Simulation summary

α-WSnO4, +0.75% biaxial strain parallel to (100)
functional: r2SCAN
remark: without LO-TO splitting
top zone-centre optical mode: 973 cm⁻¹
expt.: unstrained WSnO4 (Pnna): highest zone-centre phonon = 778 cm⁻¹ (powder, micro-Raman spectroscopy)

PdAu2Sn4 in R-3m, +2% [0001] uniaxial strain
functional: r2SCAN
unit-cell parameter a: 4.405 Å
lattice parameter c: 28.92 Å
density ρ: 9.999 g cm⁻³
average distance from each atom to its closest neighbor: 2.774 Å
min. Pd–1NN distance: 2.787 Å
longest center-to-vertex distance in the Pd coordination polyhedron: 2.805 Å